First-principles data

crystal	symmetry	case	theory	remark	result	experiment
ordered InTe0.5Se0.5	Cm	+2% [010] uniaxial strain	r2SCAN+D3(BJ)	without LO-TO splitting	highest-frequency Γ mode without LO–TO splitting 206 cm-1	-
HfZr2PbO8	I-42m	-	DFT (r2SCAN)	doubtful: two programs disagree under PBEsol	hole effective mass (harmonic mean over directions) 3.616 m_e	-
LiScRhAs	F-43m	-	MS2	-	volume per atom 14.7 A^3/atom	-
PtAl	Pmmn	-	HSE12s	without LO-TO splitting	highest-frequency Γ mode without LO–TO splitting 338 cm-1	-
Zr6Zn2AlIn3	I4mm	on the lattice of Ti6Zn2AlIn3	DFT (PBEsol)	without LO-TO splitting	highest-frequency Γ mode without LO–TO splitting 338 cm-1	-
ZrVGe	I4/mmm	-	HISS	-	theoretical band-gap energy 0.00 eV	-
Ca2AuZn6	P-3m1	-	DFT (r2SCAN)	-	volume per atom 18.4 A^3/atom	-
Cd2HfSnO6	R3	-	DFT (PBEsol)	without LO-TO splitting	highest-frequency Γ mode without LO–TO splitting 726 cm-1	-
NbPt3Zn2	P4/mmm	-	DFT (r2SCAN)	-	near-Fermi-level density of states (DOS, window half-width ≈ 0.4 eV) 0.358 states/eV per atom; highest zone-center phonon frequency of the computed cell 233.4 cm-1	-
tantalum monosulfide	P6_3/mmc	-	optPBE-vdW	-	volume per atom 15.7 A^3/atom	-
NbTiGe	P-62m	-	DFT (PBEsol)	doubtful: the average over energy may be far from the value at the Fermi level itself, and can even change the other way	near-Fermi-level density of states (DOS, window half-width ≈ 0.2 eV) 0.762 states/eV per atom	-
ordered GaTe0.75Se0.25	P3m1	-	HSE06+D3	-	volume per atom 29.4 A^3/atom	-
PdIn	P6_3/mmc	-	SevenNet-0 (machine-learned potential)	-	formation energy from the elements -0.45 eV per atom	PdIn (Pm-3m): formation enthalpy -0.6364 eV/atom (powder, 320 K, liquid-tin solution calorimetry)
Ce2PdZnO6	R-3	-	DFT (r2SCAN)	-	formation energy from the elements -2.39 eV per atom	-
CuPdAg4	Pmmm	-	SevenNet-0 (machine-learned potential)	without LO-TO splitting	highest-frequency Γ mode without LO–TO splitting 175 cm-1	-
K2CuIrH6	P-3m1	(0001) in-plane biaxial strain of +0.5%	MACE-MPA-0+D3(BJ) (machine-learned potential)	-	softest optical mode frequency at q = 0 (negative if unstable) -64.38 cm-1	-